| crystal | space group | theory | remark | result | observed |
|---|---|---|---|---|---|
| zinc-blende BP | F-43m | r2SCAN+D3 | of the electrons alone, at long wavelengths | optical index n 2.96; double refraction 0.000 | refractive index 3.34 (at 458 nm, 298 K, Brewster angle) |
| Si3 U1 | Pm-3m | r2SCAN+rVV10 | - | formation energy -0.32 eV per atom | formation enthalpy -31.2 kcal/mol (298 K) |
| demicheleite-(Cl) (BiSCl) | Pnma | HSE06, corrected for spin-orbit coupling | it relaxed far from the starting structure | calculated minimum direct band gap 1.95 eV | band gap 1.89 eV (experimental value quoted from Springer Materials) |
| Ga1 Li1 O2 | Pna21 | HSE06+D3 | - | εs 6.4 | static permittivity 8.5 (for longitudinal-wave transducer element) |